DFT results

When ThAuN [P4/nmm] is calculated with r2SCAN, the cell volume per atom is 20.8 Å3/atom.
When ordered Ba0.5Sr0.5O [I4_1/amd] is calculated with r2SCAN, the cell volume per atom is 19.2 Å3/atom.
We ran r2SCAN on Hg2AgAsO4 [Pbam] and found that its cell volume per atom is 16.6 Å3/atom. As measured, it has a volume of 16.38 Å³/atom (diffraction).
When LiTe2Cl3 [C2/m] is calculated with r²SCAN+D4, the cell volume per atom is 26.9 Å3/atom.